Pt3CoGeSi3 (Pm, #6), under uniaxial strain of +1.5% in the [100] direction by DFT-PBEsol → DOS near E_F (about ±0.2 eV) 0.300 states/eV per atom
CuTi (P4/nmm, #129), ε_biax = -4.5% in the (001) plane by DFT-PBE → DOS near E_F (about ±0.2 eV) 0.599 states/eV per atom, average electron speed at the Fermi level 4.080 10⁵ m/s, E_strain 27.16 meV/atom, average of the two in-plane principal stresses (tension taken as positive) -5.655 GPa
Al3InO6 (R3, #146), ε_biax = -1.5% in the (11-20) plane by DFT-PBEsol → V/N 9 Å^3/atom
ZrTiCo4Si4 (C2/m, #12) by DFT-PBEsol → V/N 13 Å^3/atom
Cs4Si3S3 (Fmm2, #42) by DFT (r2SCAN) → density 3.301 g/cm3, average nearest-neighbor distance ⟨d_NN⟩ 2.761 Å, a 8.566 Å, length of lattice vector b 10.57 Å, c-axis length 15.83 Å, average first-shell bond length around the S site 2.270 Å
Cd2SSe (P3m1, #156), under uniaxial strain of +1.5% in the [0001] direction by MACE-MPA-0+D3(BJ) (machine-learned potential) (remark: without LO-TO splitting) → highest Γ-point phonon frequency 252 cm^-1
antifluorite Na2Se, under uniaxial strain of +1% in the [001] direction by DFT-PBE → E_strain 0.144 meV/atom, uniaxial stress σ (positive in tension) 0.380 GPa
TaOSe (Cmmm, #65) by MACE-MPA-0 (machine-learned potential) → V/N 17 Å^3/atom
In2GaAlS6 (R3) by DFT-PBEsol → electron band mass 0.09 m0
CuAu-I GaAlAs2, ε_biax = +1.5% in the (110) plane by DFT-PBE (remark: doubtful) → static k value 15
GaP (R-3m, #166), ε_biax = -1.6% in the (10-10) plane by DFT-PBE → V/N 20 Å^3/atom; vs experimental value: unstrained GaP (F-43m): volume 20.24 Å³/atom (diffraction)
NbTi4N5 (R-3m, #166), under uniaxial strain of +1.5% in the [11-20] direction by revPBE → DOS near E_F (about ±0.2 eV) 0.419 states/eV per atom